Simulation summary

With r²SCAN+rVV10, we obtain for orthorhombic IrMgAs2Se6 (Pbca) a crystal density of 6.53 g/cm3, a decomposition energy (negative if stable) of 101 meV per atom and an E_coh of 3.60 eV/atom. Calculations on cubic Fe4CoZnO8 (F-43m) with r²SCAN+U yield a site magnetic moment (max.) of 4.01 Bohr magnetons, a saturation magnetization of 1.31 T and an energetic preference for ferromagnetism over the lowest-lying alternative ordering of -57 meV per magnetic atom. As measured, Co0.5Zn0.5Fe2O4 (alloy, Fd-3m) has a saturation moment per atom of 0.8286 μB (nanostructure, 4 K, VSM to 10 T). Calculations on Co3RhSi2 (P-3m1) with DFT (r2SCAN) yield a computed band gap of 0.0 eV. With DFT (r2SCAN), we obtain for monoclinic RaTl2GeTe4(11-1) surface (P21/c) a surface energy γ of 0.2 J/m2. Calculations on rhombohedral WMgN2 (R3m) with the RPA on formation and cohesion (on r²SCAN's orbitals) yield a RPA-calculated E_form of -0.95 eV/atom and a RPA cohesive energy of 5.78 eV/atom. Calculations on orthorhombic NiCu3O6 (Ibca) with r²SCAN+U yield an enthalpy of formation of -0.7 eV/atom. With DFT (r2SCAN), we obtain for hexagonal Zn3Mn2V5 (P6/mmm) a magnetic moment per atom of 0.0 μ_B/atom. With DFT (r2SCAN), we obtain for tetragonal Mo5Si3(112) surface (I4/mcm) an electron work function of 4.2 eV.